Cd4Zn2Se5Te [Cm] by Stillinger-Weber (force field) => volume 27 Å³/atom
AlN [Fm-3m] by LAK => volume 8 Å³/atom; vs measured: AlN (P63mc): volume 10.43 Å³/atom (diffraction)
IrPt [P4/nmm] by r2SCAN+SOC => volume 15 Å³/atom
Mg₃HgTe₂Se₂ [Cmm2] by PET-OMat-S (machine-learned potential) => volume 31 Å³/atom
LiZn₂GaSe₄ (lithium zinc gallium selenide) [I4̄2m] by DFT-PBEsol => volume 23 Å³/atom
V₃Cu₂ intermetallic [I4/mmm] by PET-OMat-S (machine-learned potential) => volume 13 Å³/atom
La₂Al₄SnSi₃ (lanthanum aluminum tin silicide) [Amm2] by PET-OMat-S (machine-learned potential) (remark: doubtful: it relaxed to a cell whose proportions differ from the given one's by over 8%) => volume 21 Å³/atom
Cr₉CoIr₂ intermetallic [Immm] by DFT-r2SCAN (remark: doubtful: it relaxed to a cell whose proportions differ from the given one's by over 8%) => volume 13 Å³/atom
Y₃CoTe (yttrium cobalt telluride) [P2₁/m] by PET-OMat-S (machine-learned potential) => volume 26 Å³/atom
Ca3SnSe4 [Pm-3m] by vdW-DF3-opt2 => volume 26 Å³/atom
delafossite ScCuO₂ [R3̄m] by rigid-ion Morse (force field) => volume 13 Å³/atom; vs measured: volume 12.75 Å³/atom (diffraction)
V₈Ni intermetallic [I4/mmm] by DFT-r2SCAN => volume 13 Å³/atom
RbKNaSb (rubidium potassium sodium antimonide) [P3̄m1] by MACE-MPA-0 (machine-learned potential) => volume 40 Å³/atom
ilmenite-type ZnGeO3 [R-3] by DFT-r2SCAN => volume 10 Å³/atom
La₂Lu₄IrTe₂ (lanthanum lutetium iridium telluride) [Amm2] by MACE-MPA-0 (machine-learned potential) => volume 28 Å³/atom
Y₅Ag intermetallic [P4/mmm] by DFT (LDA) => volume 27 Å³/atom